First-principles data

HISS predicts that Sn2CN4 in Aea2 has a calculated VBM–CBM gap of 3.7 eV. r²SCANh gives RbSbTe2 in R-3m a calculated VBM–CBM gap of 1.3 eV. DFT-HSE06 gives Cd2Hg2ZnSe5 in Cm (biaxially strained by +1.5% in the (001) plane, cell otherwise fixed) a calculated VBM–CBM gap of 0.8 eV. DFT-PBEsol predicts that CoMo3 in Immm (+0.5% strain applied along the [001] axis) has a calculated VBM–CBM gap of 0.0 eV. DFT-HSE06 predicts that LiAgSO4 in I-4 has a calculated VBM–CBM gap of 4.7 eV. DD-RSH-CAM gives sodium metagallate (NaGaO2) in R-3m (+3% biaxial strain parallel to (0001)) a calculated VBM–CBM gap of 6.3 eV. DFT (LDA) gives MgCaO2 in R-3m a calculated VBM–CBM gap of 4.3 eV. AM05 predicts that LiScAlBiO6 in R3 (+1.5% strain applied along the [1-100] axis) has a calculated VBM–CBM gap of 0.8 eV. DFT-HSE06 predicts that ScRuZn2 in I4/mmm has a calculated VBM–CBM gap of 0.0 eV. DD-PBE0 predicts that Pb2CdSnSe4 in R3m (-0.8% strain applied along the [0001] axis) has a calculated VBM–CBM gap of 0.4 eV. HSE06+D3(BJ) predicts that Sn3TeSe5 in P3m1 has a calculated VBM–CBM gap of 0.0 eV. HISS predicts that Au5Ni in P4/mmm has a calculated VBM–CBM gap of 0.0 eV. DFT-HSE06 gives Cd3Zn3SeTe5 in P3m1 a calculated VBM–CBM gap of 1.2 eV. r²SCANh gives Sr2Sn in Fm-3m (at 8 GPa) a calculated VBM–CBM gap of 0.8 eV. rVV10 gives Hf3PtSe8 in P-3m1 (+0.8% biaxial strain in the (0001) plane) a calculated VBM–CBM gap of 0.2 eV. DFT-HSE06 gives gallium monosulfide (GaS) in R-3m a calculated VBM–CBM gap of 2.4 eV. In the lab, GaS (3-layer polytype, R-3m) shows a band gap of 2.55 eV (film, room-temperature photoluminescence).